First-principles data

Calculations on PtOF2 in Pca21 with HSE06+D3 yield a theoretical lowest direct band-gap energy E_dir of 2.426 eV.

With MACE-MPA-0 (machine-learned potential), we obtain for a (0 0 1) slab of tetragonal HfGaAl in P4/nmm, tetragonal (7.0-Å-thick slab) a surface energy σ of 1.48 J m-2.

With DFT-PBEsol, we obtain for a neutral In vacancy (V_In) in a sheet of InGeS₃ (supercell size: 30 atoms, reference: pure elements) a defect formation enthalpy ΔHf of 1.68 eV.

With rev-vdW-DF2, we obtain for a (101) surface slab of SrNi₄Sn₂ (t ≈ 8 Å, outermost Ni atoms replaced with Pt) a work function of 4.11 eV.

With hybrid DFT (HSE06), we obtain for a (110) surface slab of Zr₂MnRh (t ≈ 11 Å, outermost Mn atoms replaced with Fe) a density of states within about 0.2 eV of the Fermi energy of 0.447 states/eV per atom.

Calculations on a (0 1 0) slab of orthorhombic La₂STe₂ in Cmc2₁, orthorhombic (8.8-Å-thick slab) with DFT (r2SCAN) yield a surface energy σ of 0.74 J m-2.

With DFT-PBEsol, we obtain for the (100) surface of Ba2Sr6Ca in C2/m (12.6 Å film) a theoretical band gap of 0.00 eV.

With DFT (r2SCAN), we obtain for a neutral In-on-Ag antisite in AgCuIn4 in Cccm (36-atom cell) an average outward displacement of the defect's nearest neighbors of 0.087 Å and a maximum atomic displacement in the host lattice of 0.125 Å.

With DFT (r2SCAN), we obtain for Y3Cu2Au in P4/mmm a density of states within about 0.4 eV of the Fermi energy of 0.611 states/eV per atom, an E_Hill of 88.31 GPa, a C11 of 119.6 GPa, a C12 of 59.75 GPa, a C13 of 59.71 GPa and a C33 of 126.2 GPa.

With DFT-PBEsol, we obtain for rhombohedral SrCO₃ in R32, rhombohedral a volume per atom of 14.4 A^3/atom. In the lab, SrCO3 (Pnma) shows a volume of 12.76 Å³/atom (diffraction).

With hybrid DFT (HSE06), we obtain for a Pb-on-In substitution (Pb_In) (6-fold site) in tetragonal In₃S₄ in I4₁/amd, tetragonal (1 in every 12 substituted) a substitution energy of -0.24 eV.

With DFT-PBEsol, we obtain for a neutral Sc vacancy (V_Sc) in orthorhombic ScMo₅ in Cmmm, orthorhombic (supercell of 36 atoms, under scandium-rich conditions) a defect formation enthalpy ΔHf of 3.57 eV.

Calculations on orthorhombic Sr₂Au₂Al in Fdd2, orthorhombic with SevenNet-0 (machine-learned potential) yield a volume per atom of 27.0 A^3/atom.

Calculations on the (100) surface of La3CoBi in I4/mcm (3.7 Å film) with DFT (r2SCAN) yield a mean nearest-neighbour distance of 2.597 Å, a distance between the top and bottom atomic planes of the slab of 1.995 Å and a shortest interatomic distance of 2.360 Å.

Calculations on a F-on-O substitution (F_O) (site 2 of 3) in monoclinic Ba₂SrTaO₆ in P2₁/c, monoclinic (1 in every 24 substituted) with DFT (r2SCAN) yield an a-axis lattice constant of 6.157 Å, a lattice parameter b of 6.157 Å, a unit-cell parameter c of 10.58 Å, a mean dopant–nearest-neighbour distance of 2.269 Å and a change in average atomic volume of -0.002 %.

With DFT-PBEsol, we obtain for a neutral Cu vacancy (V_Cu) (next to 8 Al and 2 Ru) in orthorhombic RuIrCu₂Al₈ in C222, orthorhombic (supercell size: 36 atoms, reference: pure elements) a defect formation enthalpy ΔHf of 1.21 eV.

With DFT (r2SCAN), we obtain for a vanadium-on-Ti substitution in epsilon-Ti₂N (12.5% V doping) an a-axis lattice constant of 4.904 Å, a unit-cell parameter c of 3.002 Å, an average distance from the dopant site to its 3 nearest neighbors of 2.015 Å and a change in average atomic volume of -1.950 %.

Calculations on tetragonal Cs₂UI₂Br₄ in I4/mmm, tetragonal with hybrid DFT (HSE06) (remark: doubtful: it includes the strain energy of another functional's geometry) yield a mixing enthalpy with respect to Fm-3m Cs₂UBr₆ and Fm-3m Cs₂UI₆ of -47.48 meV atom⁻¹.

Calculations on tetragonal SrInAlTe₄ in P4/nbm, tetragonal with DFT-PBEsol yield a theoretical band gap of 0.63 eV.

With DFT-PBEsol, we obtain for a (0 1 0) slab of orthorhombic Pt₄NiGa in Cmmm, orthorhombic (11.1-Å-thick slab) a net magnetization of 0.19 μ_B/atom.

With MS-B86bl, we obtain for a neutral Mg vacancy (V_Mg) (14-fold site) in monoclinic Mg₆Ag₅Sn in C2/m, monoclinic (cell size N_atoms = 24) a density of states within about 0.4 eV of the Fermi energy of 0.305 states/eV per atom.

Calculations on a (0 1 0) slab of monoclinic MgCd₂Te₃ in Cc, monoclinic (13.7-Å-thick slab) with DFT (r2SCAN) yield a CBM depth below vacuum of 3.60 eV.

With DFT (r2SCAN), we obtain for a Na-on-Ba substitution (Na_Ba) in orthorhombic BaCu₃O₄ in Cmmm, orthorhombic (1 in every 4 substituted) a density of states within about 0.4 eV of the Fermi energy of 0.141 states/eV per atom, a spin polarisation near the Fermi level of 73.68 %, a total spin magnetic moment of the cell of 3 μB and a largest local spin magnetic moment μ_spin of 0.515 μB.

Calculations on the (001) surface of AuSbS2 in P-1 (11.9 Å film) with HSE12 yield a theoretical band gap of 2.17 eV.

With PBEsol+DMFT, we obtain for tetragonal Ta₃Cr in P4/mmm, tetragonal a theoretical band gap of 0.00 eV.

Calculations on a Pd-on-Ni substitution (Pd_Ni) (site 1 of 3) in tetragonal Ni₃Fe in P4/nmm, tetragonal (16.7% Pd doping) with DFT (r2SCAN) (remark: doubtful) yield a unit-cell parameter c of 14.30 Å.

With DFT-PBEsol, we obtain for a neutral Ni vacancy (V_Ni) (5-fold site) in tetragonal SrNi₂Sb₂ in P4/nmm, tetragonal (supercell size: 30 atoms, reference: pure elements) a defect formation enthalpy ΔHf of 0.54 eV.

Calculations on tetragonal CaLa₂SnN in P4/mmm, tetragonal with DFT-PBEsol yield a density of states within about 0.4 eV of the Fermi energy of 0.478 states/eV per atom.

Calculations on a neutral B vacancy in LuIr3B2 in P6/mmm (36-atom cell) with hybrid DFT (HSE06) yield a density of states within about 0.4 eV of the Fermi energy of 0.257 states/eV per atom.

Calculations on orthorhombic Y₂PdCuAl₄ in Amm2, orthorhombic with AM05 (remark: doubtful: it includes the strain energy of another functional's geometry) yield a formation energy from the elements of -0.61 eV per atom.

Calculations on a neutral Ba interstitial in Ba3VO5 in I4/mcm (36-atom cell, from the pure elements) with hybrid DFT (HSE06) yield a defect formation enthalpy ΔHf of 4.18 eV.

Calculations on a Mo-on-Zr substitution (Mo_Zr) (site 2 of 4) in hexagonal Zr₃CN₂ in P-6m2, hexagonal (16.7% Mo doping) with DFT (r2SCAN) yield an a-axis lattice constant of 3.172 Å, a unit-cell parameter c of 16.60 Å, an average distance from the dopant site to its 6 nearest neighbors of 2.215 Å and a change in average atomic volume of -3.007 %.